Calculated properties

Task: estimate the the RPA on the volume (on PBEsol's orbitals) result for CdCl4Na2 [Pbam].
Answer: RPA equilibrium volume 23.15 Å3/atom

Q: What does DFT-HSE06 give for Gd2O2Te [I4/mmm]?
A: The theoretical electronic band gap is 2.0 eV.

Task: estimate the DFT-HSE06 result for CuO24Sr8W3Y4 [P-1].
Answer: magnetization M 0.0 μB/atom

Q: What does DFT-r2SCAN give for PtSnTe [P213]?
A: The magnetization M is 0.0 μB/atom.

Q: What does DFT-r2SCAN give for Y3Pd4As4 [Immm]?
A: The shear modulus G is 48 GPa and the Young's modulus (Y) is 127 GPa.

Task: estimate the DFT-HSE06 result for CrMg2S8Sc3 [R-3m].
Answer: theoretical electronic band gap 2.6 eV

Q: What does the RPA on formation and cohesion (on r2SCAN's orbitals) give for Zr4Zn2O [C2/m] (remark: from hcp Zr)?
A: The ΔE_f^RPA is -0.97 eV per atom.

Q: What does r2SCAN+rVV10 give for the (21-31) surface of Be2SiO4 [R-3]?
A: The surface formation energy is 1.6 J m⁻².

Task: estimate the rev-vdW-DF2 result for 1T-Te2Zr [P-3m1].
Answer: ΔH_f -0.9 eV per atom
Experimentally, it has a formation enthalpy of -294.1 kJ/mol (powder, 298.15 K, fluorine combustion calorimetry).

Q: What does DFT-HSE06 give for AgPt2Se3 [P-3m1]?
A: The theoretical electronic band gap is 0.7 eV.

Task: estimate the DFT-r2SCAN result for cubic Laves phase LaRu2 (remark: the magnetic order is undecided).
Answer: magnetization M 0.0 μB/atom

Task: estimate the DFT-r2SCAN result for NaOTl [C2/m].
Answer: magnetization M 0.0 μB/atom